Simulation summary

Crystal	Symmetry	Case	Theory	Result	expt.
ordered Sc0.875Al0.125N	Cm, #8	fixed In7AlN8 cell	DFT-r2SCAN	mean NN distance 2.080 Å; average distance from the Sc site to its 4 nearest neighbors 2.148 Å	-
rock-salt HfN	-	-	DFT-PBEsol	average volume per atom 11.4 Å3/atom	volume 11.53 Å³/atom (diffraction)